Computed values

Ag2RuSbO6 (Pm) / r2SCAN / site magnetic moment (max.): 1.40 μ_B / μ_0M: 0.13 T / energy change from FM to the most stable non-FM ordering: -48 meV per magnetic atom
intermetallic NiPd2Zn (P4/mmm) / r2SCAN / site magnetic moment (max.): 0.84 μ_B / μ_0M: 0.00 T / modulus of the electron spin polarization P(E_F): 0.0 % / energy change from FM to the most stable non-FM ordering: -24.4 meV per magnetic atom
Fr2CdNiF6 (R-3m) / r²SCAN+U (remark: the magnetic order is undecided) / site magnetic moment (max.): 1.75 μ_B / μ_0M: 0.00 T / energy change from FM to the most stable non-FM ordering: 0.0 meV per magnetic atom
V2Rh4ZnGa (P4/mmm) / PBE / site magnetic moment (max.): 0.90 μ_B / μ_0M: 0.24 T / modulus of the electron spin polarization P(E_F): 64 % / energy change from FM to the most stable non-FM ordering: 17 meV per magnetic atom
LiFeS2 (Pna21) / r2SCAN / site magnetic moment (max.): 3.45 μ_B / μ_0M: 0.00 T / energy change from FM to the most stable non-FM ordering: -479 meV per magnetic atom
MnGeTe3 (R-3) / r²SCAN+rVV10 / site magnetic moment (max.): 4.15 μ_B / μ_0M: 0.33 T / modulus of the electron spin polarization P(E_F): 100 % / energy change from FM to the most stable non-FM ordering: 50 meV per magnetic atom
Sr2Fe2OS2F2 (I4/mmm) / r2SCAN / site magnetic moment (max.): 3.21 μ_B / μ_0M: 0.00 T / energy change from FM to the most stable non-FM ordering: -32 meV per magnetic atom; vs observed: ordered moment 3.3 μB (for Fe, 12 K, neutron powder diffraction)
lanthanum scandium arsenide (LaScAs) (I4/mmm) / PBE / site magnetic moment (max.): 0.26 μ_B / μ_0M: 0.07 T / modulus of the electron spin polarization P(E_F): 13 % / energy change from FM to the most stable non-FM ordering: 1 meV per magnetic atom
LiNbO3-type lithium osmate (R3c) / r²SCAN+rVV10 / site magnetic moment (max.): 1.02 μ_B / μ_0M: 0.00 T
Ba2Ca3Cu4HgO10 (P4/mmm) / r2SCAN / site magnetic moment (max.): 0.47 μ_B / μ_0M: 0.00 T / energy change from FM to the most stable non-FM ordering: -40 meV per magnetic atom
lithium manganese selenide (LiMnSe2) (P3m1) / r2SCAN / site magnetic moment (max.): 3.91 μ_B / μ_0M: 0.49 T / modulus of the electron spin polarization P(E_F): 100 % / energy change from FM to the most stable non-FM ordering: 28 meV per magnetic atom
Na11Mn8(PO4)P8 (P2) / r2SCAN / site magnetic moment (max.): 3.75 μ_B / μ_0M: 0.00 T
intermetallic NaGdPb (P63/mmc) / PBE / site magnetic moment (max.): 7.12 μ_B / μ_0M: 0.00 T / modulus of the electron spin polarization P(E_F): 0.0 % / energy change from FM to the most stable non-FM ordering: -3 meV per magnetic atom
sodium ferrite (I-42d) / r²SCAN+U+rVV10 / site magnetic moment (max.): 3.70 μ_B / μ_0M: 0.00 T / energy change from FM to the most stable non-FM ordering: -279.5 meV per magnetic atom; vs observed: NaFeO2 (R-3m): saturation moment per atom 1.25 μB (in a saturating field, pulsed-field magnetization to 25 T); NaFeO2 (β, Pna21): ordered moment 4.2 μB (for Fe, 290 K)
antiperovskite Cr3PtN / PBE / site magnetic moment (max.): 1.64 μ_B / μ_0M: 0.22 T / modulus of the electron spin polarization P(E_F): 11 % / energy change from FM to the most stable non-FM ordering: -97 meV per magnetic atom
EuB2O4 (C2/c) / r2SCAN (remark: the magnetic order is undecided) / site magnetic moment (max.): 6.76 μ_B / μ_0M: 0.96 T / energy change from FM to the most stable non-FM ordering: 0.0 meV per magnetic atom
gadolinium zirconium boride (Gd3Zr2B10) (P6/mmm) / PBE / site magnetic moment (max.): 6.93 μ_B / μ_0M: 0.00 T / modulus of the electron spin polarization P(E_F): 0.0 % / energy change from FM to the most stable non-FM ordering: -9 meV per magnetic atom
sodium lithium manganese oxide (Na3LiMn2O6) (C2/m) / r²SCAN+U (remark: the magnetic order is undecided) / site magnetic moment (max.): 2.68 μ_B / μ_0M: 0.60 T / energy change from FM to the most stable non-FM ordering: 0.0 meV per magnetic atom
potassium monoferrite (P212121) / r²SCAN+U / site magnetic moment (max.): 3.68 μ_B / μ_0M: 0.00 T / energy change from FM to the most stable non-FM ordering: -306.6 meV per magnetic atom; vs observed: KFeO2 (Pbca): ordered moment 3.91 μB (for Fe)
Mn4SiTe2 (P4/nmm) / r²SCAN+rVV10 / site magnetic moment (max.): 4.11 μ_B / μ_0M: 0.00 T / energy change from FM to the most stable non-FM ordering: -295 meV per magnetic atom
BaLaZnOsO6 (R3) / r2SCAN / site magnetic moment (max.): 1.32 μ_B / μ_0M: 0.00 T / energy change from FM to the most stable non-FM ordering: -27 meV per magnetic atom
Fe3O2Br5 (C2/m) / r²SCAN+U+rVV10 / site magnetic moment (max.): 3.50 μ_B / μ_0M: 0.00 T / energy change from FM to the most stable non-FM ordering: -268.7 meV per magnetic atom
beryllium iron chromium oxide (BeFeCrO4) (Pnma) / r2SCAN / site magnetic moment (max.): 3.88 μ_B / μ_0M: 0.36 T / energy change from FM to the most stable non-FM ordering: -99 meV per magnetic atom
iron vanadium fluoride (FeVF8) (P21) / PBE+U / site magnetic moment (max.): 4.00 μ_B / μ_0M: 0.00 T / energy change from FM to the most stable non-FM ordering: -111 meV per magnetic atom